We ran DFT (PBEsol) on half-Heusler SnPtU and found that its net magnetization is 0.7 μB/atom.
We ran HSE06 hybrid DFT on NdPd2Sn2 (I4/mmm) (-1% uniaxial strain along [100]) and found that its net magnetization is 0.6 μB/atom.
We ran WC on Fe2Ir3 (C2/m) (spins 120° spiral) and found that its net magnetization is 0.0 μB/atom.
We ran vdW-DF-cx+SOC on Pt₅Pd₄Fe₄ (I4/m, No. 87) and found that its net magnetization is 1.1 μB/atom.
When CuCoRu₆ (Pm3̄, No. 200) (constrained to the Ru₆CoAg lattice) is calculated with r2SCAN meta-GGA (remark: doubtful), the net magnetization is 0.6 μB/atom.
When Rh₂Pu (Fd3̄m, No. 227) is calculated with SOGGA, the net magnetization is 1.6 μB/atom.
We ran HSE06 hybrid DFT on CsCl-type FeCo ((110) in-plane biaxial strain of +4.5%) and found that its net magnetization is 2.5 μB/atom. In experiments on unstrained Fe0.5Co0.5 (Pm-3m), the saturation moment per atom is 2.42 μB (magnetization).
We ran PBEsol+SOC on MnMgRb₂F₆ (P4/mmm, No. 123) ((001) in-plane biaxial strain of +1.5%) (remark: not the ground state) and found that its net magnetization is 0.5 μB/atom.
When Cr₂YSi₂ (I4/mmm, No. 139) is calculated with HSE06 hybrid DFT, the net magnetization is 0.0 μB/atom.
We ran DFT-LDA on AgFeO₄ (I4̄, No. 82) ((100) in-plane biaxial strain of +0.8%) and found that its net magnetization is 0.2 μB/atom.
We ran mBEEF on SnFeU (P6̄2m, No. 189) (remark: doubtful) and found that its net magnetization is 0.4 μB/atom.
We ran WC on VNi2Si2 (I4/mmm) and found that its net magnetization is 0.2 μB/atom.